Calculations on HfSSe [P3m1] (-1% uniaxial deformation along [11$\bar{2}$0]) with PET-OMAD-S+D3(BJ) (machine-learned potential) yield a lowest zone-center optical phonon frequency (negative if imaginary) of 113.0 1/cm.
Calculations on Zn$_{7}$MgO$_{8}$ [Pm] with GGA-PBEsol yield a theoretical direct band gap of 0.864 eV.
With LDA, we obtain for TaPBr [P$\bar{3}$m1] an atomic volume of 19 Å3/atom.
Experiment gives unstrained AlF3 (R-3c) a static permittivity of 6. With PBE+D3(BJ), we obtain for AlF3 [Pm-3m] (+1.5% biaxial strain in the (111) plane) a static relative permittivity of 5.
Calculations on Ti$_{3}$CN$_{2}$ [Immm] with revPBE yield a theoretical energy band gap of 0.0 eV.
Experimentally, Te (P3121) has a = 4.457, c = 5.927 Å (hexagonal) and a density of 6.25 g/cm³ (hexagonal chains, 298 K). With GGA-PBEsol, we obtain for trigonal Te [P3121] a lattice parameter a of 4.304 Å, a c of 5.936 Å, a ρ$_{calc}$ of 6.675 g/cm³ and a mean nearest-neighbour distance of 2.928 Å.
Experimentally, BN (hexagonal (layered), P63/mmc) has a smallest direct gap of 6.42 eV (film, 300 K, photocurrent excitation spectroscopy). Calculations on w-BN [P6$_{3}$mc] with HSE yield a theoretical direct band gap of 9.967 eV.
Calculations on InScSi$_{2}$O$_{7}$ [C2] (ε$_{biax}$ = +2% in the (010) plane) with GGA-PBEsol yield an atomic volume of 12 Å3/atom.